ordered PbS₀.₂₅Te₀.₇₅ [R3̄m], (0001)-plane biaxial strain: +3% / TASK / calculated smallest direct gap: 1.246 eV
Ag₂CdSiSe₄ [I4̄2m] / PBE0 (remark: doubtful) / calculated smallest direct gap: 2.093 eV
C9H3Br2NO2S [C2/c] / HSE06+D3(BJ) / calculated smallest direct gap: 3.729 eV
CsAlSe₂O₈ [P3̄m1], pressurized to 8 GPa / HSE06 / calculated smallest direct gap: 5.492 eV / median of the energy distribution of optical transitions: 13.68 eV
silicon dioxide [P6₃22], under uniaxial strain of -3% in the [11̄00] direction, other dimensions fixed / HSE06 / calculated smallest direct gap: 7.445 eV / energy relative to the unstrained structure: 3.794 meV per atom / uniaxial stress (+ tensile, − compressive): -2.338 GPa [observed: unstrained SiO2 (P42/mnm): optical gap = 8.75 eV (single crystal, 290 K, optical absorption threshold)]
magnesium lead zinc selenide (Mg₂Pb₂ZnSe₅) [Imm2] / HSE06 / calculated smallest direct gap: 1.912 eV
Ba2Sr4TiO8 [I4/mmm] / r2SCAN / calculated smallest direct gap: 2.983 eV
HfZr₂S₃Se₃ [Cm], (001)-plane biaxial strain: +0.8% / HSE06+D3(BJ) / calculated smallest direct gap: 1.650 eV
ordered MgGe₀.₅Sn₁.₅O₃ [Cm], using the Mg₂CdSn₃O₆ cell parameters / HSE06 / calculated smallest direct gap: 2.086 eV / harmonic mean of the directional hole effective masses: 2.239 m0
nitrogen [P2₁], pressurized to 4 GPa / r2SCAN+D3(BJ) / calculated smallest direct gap: 6.978 eV [observed: N2 (Pa-3): optical gap = 8.5 eV (film, 6 K, VUV absorption)]
silver calcium gallium sulfide (AgCa₂GaS₄) [Pmn2₁] / r2SCAN / calculated smallest direct gap: 2.595 eV
palladium niobium sulfide (Pd₃Nb₂S₈) [P3̄m1] / B1WC / calculated smallest direct gap: 2.342 eV